Computed values

At the PBEsol level, CaF2 (Fm-3m) (at 16 GPa) shows a computed lowest direct band-gap energy E_dir of 8.355 eV. Experiment gives CaF2 (Fm-3m) at ambient pressure a smallest direct gap of 12.1 eV (far-UV reflectance).
According to GW (G0W0 from PBEsol), B2NP (P-4m2) (uniaxial ε_[001] = +1%, ε⊥ = 0) has a computed lowest direct band-gap energy E_dir of 1.379 eV.
At the HSE06 level, sphalerite (ZnS) shows a computed lowest direct band-gap energy E_dir of 3.478 eV. In the lab, it shows a band gap of 3.7 eV (zincblende, 300 K).
At the HSEsol level, Cu2O (Pn-3m) shows a computed lowest direct band-gap energy E_dir of 2.087 eV. In the lab, it shows a band gap of 2.15 eV (cuprite, time-resolved two-photon photoemission).
At the LDA level, B4PAsSb2 (I-42m) shows a computed lowest direct band-gap energy E_dir of 0.817 eV.
According to HSE06, ScAlN2 (P-4m2) has a computed lowest direct band-gap energy E_dir of 4.191 eV.
At the GW (G0W0 from PBE) level, cubic GaAs (ε_biax = +1.5% in the (111) plane) shows a computed lowest direct band-gap energy E_dir of 0.627 eV. In the lab, unstrained GaAs (F-43m) shows a band gap of 1.42 eV (300 K, bulk).
At the PBE+D3(BJ) level, 2H-SnS2 (P-3m1) shows a computed lowest direct band-gap energy E_dir of 1.681 eV. Experiment gives it a smallest direct gap of 2.88 eV (optical measurement).
According to PBEsol, InGaN2 (R-3m) (under uniaxial strain of +1% in the [0001] direction) has a computed lowest direct band-gap energy E_dir of 0.569 eV. Experimentally, In0.5Ga0.5N (alloy, wurtzite, P63mc) has a band gap of 1.75 eV (film, 295 K, optical absorption).
According to PBEsol, AlSb (F-43m) (ε_biax = +1.5% in the (110) plane) has a computed lowest direct band-gap energy E_dir of 1.162 eV. When unstrained AlSb (zincblende, F-43m) is measured, the smallest direct gap is 2.3 eV (0 K, at zone centre).
According to PBEsol, GeC (R-3m) (ε_biax = -2.4% in the (0001) plane) (remark: doubtful: the gap is so narrow that the bands may be crossed or inverted) has a computed lowest direct band-gap energy E_dir of 2.027 eV.
At the GW (G0W0 from PBE) level, antifluorite Li2Se (under uniaxial strain of -2% in the [111] direction) shows a computed lowest direct band-gap energy E_dir of 5.063 eV.